Calculated properties

Mg$_3$SSe$_2$ (P-3m1, No. 164) was studied in HSE06@PBE, where its calculated E$_g$^dir equals 3.681 eV.

The (11-20) surface of MgCd3Se2Te2 (P3m1) (11.3 Å film) was studied in PBE, where its calculated E$_g$^dir equals 1.394 eV.

Within HSE06, the (111) surface of C (Fd-3m) (12.3 Å film, hydrogen-capped) is found to have a calculated E$_g$^dir of 3.309 eV. In experiments on bulk C (diamond, Fd-3m), the smallest direct gap is 7.3 eV.

Within HSE06@PBE, alpha-PtO$_2$ (P-3m1, No. 164) is found to have a calculated E$_g$^dir of 3.421 eV.

the Ga$_6$P$_3$Sb$_2$As(100) surface (C2, No. 5) (18.4 Å film) was studied in HSE06@PBE, where its calculated E$_g$^dir equals 1.308 eV.

Within PBEsol, the InGa$_3$AsPSb$_2$(010) surface (Cm, No. 8) (4.2 Å film) is found to have a calculated E$_g$^dir of 1.504 eV.

Within PBEsol, CdBe$_4$S$_3$Se$_2$ (R3m, No. 160) is found to have a calculated E$_g$^dir of 2.094 eV.

InGa5As6 (Cm) was studied in PBE0@PBE, where its calculated E$_g$^dir equals 1.504 eV.

Within HSE06@PBE, Ga$_2$AlPAs$_2$ (P3m1, No. 156) is found to have a calculated E$_g$^dir of 1.543 eV.

the alpha-Ga$_2$O$_3$(0001) surface (4.5 Å film) was studied in LDA, where its calculated E$_g$^dir equals 2.332 eV. Measurements on bulk Ga2O3 (α (corundum), R-3c) find a smallest direct gap of 5.3 eV.

Within HSE06@PBE, ordered RbBr$_{0.5}$I$_{0.5}$ (P4/mmm, No. 123) is found to have a calculated E$_g$^dir of 4.987 eV.

MgCd$_2$Zn$_2$Te$_5$ (Imm2, No. 44) was studied in PBEsol, where its calculated E$_g$^dir equals 1.058 eV.

CuPt-type In$_{0.5}$Al$_{0.5}$P was studied in HSE06@PBE, where its calculated E$_g$^dir equals 2.402 eV. Experimentally, In0.5Al0.5P (alloy, F-43m) has a smallest direct gap of 2.69 eV (film, 5 K).

Within PBEsol, sinoite (Si$_2$N$_2$O) is found to have a calculated E$_g$^dir of 4.817 eV.

Within HSE06, InGa$_3$AlP$_5$ (R3m, No. 160) is found to have a calculated E$_g$^dir of 2.091 eV.

Within SCAN, the (001) surface of TiO2 (Pnma) (4.5 Å film) is found to have a calculated E$_g$^dir of 2.529 eV. In experiments on bulk TiO2 (anatase, I41/amd), the smallest direct gap is 3.5 eV.